HSE gives trigonal Al<sub>4</sub>V<sub>2</sub>O<sub>9</sub> [P-3c1, no. 165] a calculated bandgap of 2.62 eV. HSE predicts that ZrGeO4 [I41/a] has a calculated bandgap of 5.83 eV. HSE predicts that MgV2O5 [Cmcm] has a calculated bandgap of 3.84 eV. HSE predicts that ErAsTe [Pnma] (remark: 4f levels left out) has a calculated bandgap of 0.61 eV. HSE gives tetragonal CdInAlTe<sub>4</sub> [I-4, no. 82] a calculated bandgap of 2.15 eV. HSE predicts that tetragonal CdZnS<sub>2</sub> [P-4m2, no. 115] has a calculated bandgap of 2.52 eV. r2SCAN+U gives monoclinic Na<sub>3</sub>CrF<sub>6</sub> (sodium hexafluorochromate(III)) [P2<sub>1</sub>/c, no. 14] a calculated bandgap of 4.23 eV. HSE gives monoclinic C<sub>6</sub>H<sub>3</sub>O<sub>4</sub>N<sub>2</sub>Cl [P2<sub>1</sub>/c, no. 14] a calculated bandgap of 3.45 eV. GW (G₀W₀@r2SCAN) predicts that Sr3MoN4 [Pbca] has a calculated bandgap of 3.61 eV. HSE predicts that quartz-type gallium phosphate has a calculated bandgap of 6.69 eV. When GaPO4 (P3121) is measured, the band gap is 7.1 eV. HSE gives MgSbF5 [P21/c] a calculated bandgap of 5.60 eV. r2SCAN+rVV10 gives Ca(OH)Cl [P63mc] a calculated bandgap of 6.11 eV. HSEsol gives Li2SrP2 [I4/mmm] a calculated bandgap of 0.54 eV. HSE gives hexagonal ErGaO<sub>3</sub> (remark: 4f levels left out) a calculated bandgap of 4.73 eV. HSE gives sulvanite Cu3NbTe4 [P-43m] a calculated bandgap of 1.52 eV. HSE predicts that cubic magnesium phosphide has a calculated bandgap of 2.24 eV. When it is measured, the band gap is 1.6 eV (approximate value). r2SCAN+rVV10 gives Cs2ZrSe3 [Cmcm] a calculated bandgap of 1.67 eV. HSE predicts that monoclinic double perovskite Sr<sub>2</sub>CaMoO<sub>6</sub> has a calculated bandgap of 3.78 eV. In the lab, it shows an optical gap of 2.7 eV (at room temperature, from the onset of optical absorption). HSE gives Rb2Cu2Cl5 [Pnma] a calculated bandgap of 0.50 eV. HSE gives Hg3BeS4 [I-42m] a calculated bandgap of 1.41 eV. r²SCAN predicts that orthorhombic Sr<sub>2</sub>PtB<sub>10</sub> [Pbam, no. 55] has a calculated bandgap of 0.00 eV. r²SCAN predicts that trigonal LiAg<sub>4</sub>F<sub>5</sub> [P3m1, no. 156] has a calculated bandgap of 0.00 eV. r²SCAN predicts that orthorhombic Mn<sub>3</sub>C (trimanganese carbide) [Pnma, no. 62] has a calculated bandgap of 0.00 eV. HSE06+D3 gives chalcopyrite ZnGeSb<sub>2</sub> [I-42d, no. 122] a calculated bandgap of 0.75 eV.